First-principles data

Calculations on Ce2Ni3ZnSi4 in P-4m2 with r²SCAN yield a shear modulus of 76 GPa and a Young's modulus of 183 GPa.
Calculations on monoclinic Mn(IO3)2 in P21 with r2SCAN+U (remark: without scattering by spins) yield a lattice thermal conductivity along a at 300 K by the Boltzmann equation in r2SCAN+U of 2.24 W/(m K), a lattice thermal conductivity along b at 300 K by the Boltzmann equation in r2SCAN+U of 1.18 W/(m K), a lattice thermal conductivity along c at 300 K by the Boltzmann equation in r2SCAN+U of 2.11 W/(m K), a lattice thermal conductivity in its best direction at 300 K by the Boltzmann equation in r2SCAN+U of 2.26 W/(m K) and a mean lattice thermal conductivity with one isotope of each element at 300 K by the Boltzmann equation in r2SCAN+U of 1.84 W/(m K).
Calculations on tetragonal RuCu2Al7 (101) in P4/mnc with r²SCAN yield a work function of 4.09 eV.
Calculations on AgIn5S8 in F-43m (start: HSE06) with G0W0 from HSE06 yield a least direct gap by G0W0 from HSE06 of 1.37 eV and an excess of the least direct gap over the band gap by G0W0 from HSE06 of 0.05 eV.
Calculations on hexagonal Rb2Te2 (11-20) in P-62m with r2SCAN+rVV10 yield a surface energy of 0.24 J/m2.
Calculations on monoclinic Ba2Zn3F10 (100) in C2/m with r2SCAN+rVV10 yield a surface energy of 0.76 J/m2.
With r2SCAN+rVV10, we obtain for Ba3InAs3 in Pnma a magnetic moment of 0.00 μB/atom.
Calculations on rhombohedral SnSbSe3 in R3m with G0W0 from r2SCAN yield a lifetime of electrons at 2 eV by G0W0 of 8.6 fs, an inelastic mean free path of electrons at 2 eV by G0W0 of 3.4 nm, an inelastic mean free path of electrons at 5 eV by G0W0 of 1.1 nm, a lifetime of holes at 2 eV by G0W0 of 5.6 fs and an inelastic mean free path of holes at 2 eV by G0W0 of 2.5 nm.
Calculations on trigonal NaLiZnS2 (10-11) in P3m1 with r2SCAN+rVV10 yield a surface energy of 0.52 J/m2.
Calculations on orthorhombic Y5AsS4 in Immm with r²SCAN yield a root-mean-square Fermi velocity of 7.98 10⁵ m/s, a plasma frequency along a of 5.54 eV, a plasma frequency along b of 6.16 eV and a plasma frequency along c of 5.05 eV.
With r²SCAN, we obtain for cubic Y4AuGa12 in Im-3m a magnetic moment of 0.00 μB/atom.
With r2SCAN+rVV10, we obtain for tetragonal AgZn2InTe4 in I-42m a largest coupling of a longitudinal thickness vibration of 0.0 %, a largest longitudinal piezoelectric strain coefficient of 0.105 pC/N, a largest longitudinal piezoelectric stress coefficient of 0.01 C/m², a largest transverse coefficient e31,f of a clamped film of 0.01 C/m², a largest longitudinal piezoelectric voltage coefficient of 1.1 mV m/N and a largest harvesting figure e31,f²/ε of 0.0 GPa.
With r²SCAN, we obtain for the (101) surface of orthorhombic Fe3B in Pnma a work function of 4.28 eV.
With r2SCAN+rVV10 with independent particles and HSE06's gap, where absorption reaches 1 per μm, we obtain for LiZnGaSe3 in Cm a photon energy at which absorption reaches 1 per μm of 2.68 eV.
Calculations on tetragonal YTa2Ga4 in I4/mmm (compare: mixture) with BEEF-vdW against the same mixture relaxed again yield an energy in BEEF-vdW above the mixture of its competing phases of 24 meV per atom.
Calculations on double perovskite La2CoIrO6 (11-3) with r²SCAN yield a surface energy of 1.31 J/m2.
With r²SCAN, we obtain for orthorhombic Ba3Pd2Au3 in Cmcm a width of the hyperbolic range of photon energy of 0.00 eV, a chroma C* of 2, a lightness L* of 68, a redness a* of 2, a yellowness b* of 0.0 and a least plasma energy over polarisations of 1.95 eV.
With HSE06, we obtain for kesterite AgCuZnSnSe4 a calculated least direct gap of 0.79 eV. In experiments on AgCuZnSnSe4 (alloy, I-4), the band gap is 1.12 eV (film).
Calculations on chalcopyrite AgAlSe2 (gap: HSE06, wavelength: 193, period: 100, width: 30, height: 300) with Meep, on r2SCAN+rVV10 with the gap of HSE06 yield a wire-grid transmittance at 193 nm of 7 %.
With r²SCAN, we obtain for WTe3O12 in P-1 a volume of 11.8 Å³/atom.
Calculations on trigonal Nb3W2Mo4 in P-3m1 with r2SCAN, for the best-conducting or the mean polarisation (remark: above a zero of ε1 at 2.30 eV that is too damped to count) yield an energy of the lowest plasmon for the best-conducting or the mean polarisation of 11.04 eV.
With GW (G0W0 from r2SCAN), we obtain for hexagonal ErHSe in P-6m2 (start: r²SCAN) (remark: 4f levels left out) a calculated band gap of 2.72 eV.
With r²SCAN, we obtain for hexagonal CeAuIn in P-62m a volume of 24.8 Å³/atom. In the lab, it shows a volume of 24.27 Å³/atom (diffraction).
Calculations on orthorhombic Ga2AlN3 in Imm2 with HSE06 yield a calculated least direct gap of 3.61 eV. As measured, Ga2AlN3 (alloy, P63mc) has a band gap of 4.09 eV (film, photoluminescence peak).
Calculations on orthorhombic Lu4Ni2C5 in Pmm2 with r²SCAN yield a magnetic moment of 0.00 μB/atom.
Calculations on monoclinic U2V2O11 in P21/c with r²SCAN yield a lattice thermal conductivity along a at 300 K by the Boltzmann equation in r2SCAN of 0.96 W/(m K), a lattice thermal conductivity along b at 300 K by the Boltzmann equation in r2SCAN of 1.56 W/(m K), a lattice thermal conductivity along c at 300 K by the Boltzmann equation in r2SCAN of 1.67 W/(m K), a free path beyond which half of the heat is carried at 300 K by the Boltzmann equation in r2SCAN of 7.2 nm, a mean lattice thermal conductivity with one isotope of each element at 300 K by the Boltzmann equation in r2SCAN of 1.36 W/(m K) and a share of the heat-carrying phonons' scattering that is by four-phonon collisions at 300 K by the Boltzmann equation in r2SCAN of 35.7 %.
With r²SCAN, we obtain for L21 Cu2MnSn a volume of 14.9 Å³/atom. When it is measured, the volume is 14.72 Å³/atom (diffraction).
Calculations on calcite CaCO3 with r²SCAN yield a shear modulus of 34 GPa and a Young's modulus of 89 GPa. Measurements on it find a shear modulus of 32 GPa (295 K, Voigt-Reuss-Hill average of measured elastic constants) and a Young's modulus of 84 GPa (calcite, polycrystal, quasi-isotropic average).
With r2SCANh, we obtain for orthorhombic CdZn2S3 in Cmc21 (remark: without LO-TO splitting) a highest zone-center phonon of 331 cm-1.
With r2SCAN+rVV10, we obtain for orthorhombic K2ZnTe2 (130) in Ibam a surface energy of 0.29 J/m2.
Calculations on cubic Ag3Ge5P6 in I-43m with r²SCAN yield a shear modulus of 41 GPa and a Young's modulus of 103 GPa.
Calculations on hexagonal AgI in P63mc with r2SCAN+rVV10 yield a shear modulus of 7 GPa and a Young's modulus of 18 GPa. In the lab, AgI (wurtzite, P63mc) shows a shear modulus of 4.39 GPa (298 K, Hill average of measured single-crystal constants, ultrasonic pulse). In the lab, AgI (β, P63mc) shows a Young's modulus of 12 GPa.